Calculated properties

DFT-HSE06 run on orthorhombic ZnAs finished: calculated direct band gap = 1.39 eV, calculated band gap with SOC = 0.89 eV; vs measured: band gap = 0.9 eV (diffuse reflectance)
HSE06, as a correction to r2SCAN+rVV10 run on tetragonal CuGaSnS₄ (110) (I4̄, tetragonal) finished: ionization potential from the HSE06 hybrid functional = 6.51 eV, HSE06 electron affinity = 4.20 eV
DFT-r2SCAN run on HfCo4Ge2 (P42/mnm) finished: formation energy E_f of the most favorable swap defect between two different elements = 1.49 eV
DFT-r2SCAN run on orthorhombic ordered V₅Ge₁.₅Si₁.₅ (100) (Fmm2, orthorhombic) finished: E_surf = 2.03 J m-2
r2SCAN+rVV10 run on orthorhombic K₂AuSb (310) (Cmcm, orthorhombic) finished: E_surf = 0.37 J m-2
DFT-r2SCAN run on Q-phase NaNbO₃ finished: mass density = 4.58 g/cm³, formation energy ΔEcp relative to the most competing phases = -49 meV per atom, atomization energy per atom = 5.95 eV per atom; vs measured: NaNbO3 (orthorhombic, Pbcm): density = 4.55 g/cm³
DFT-r2SCAN run on tetragonal HfAs₂ (P4/nmm, tetragonal) finished: net magnetization = 0.00 μB/atom
DFT-r2SCAN run on tetragonal CaCo₂As₂ (I4/mmm, tetragonal) finished: particle elongation (Gibbs–Wulff construction) = 1, Wulff shape flatness = 1.59, fractional area of the dominant set of symmetry-equivalent faces on the Wulff polyhedron = 82 %, area-averaged γ of the equilibrium crystal shape (ECS) = 0.83 J m-2, nanoparticle formation energy (size 5 nm) = -0.480 eV per atom, Wulff crystal sphericity = 0.86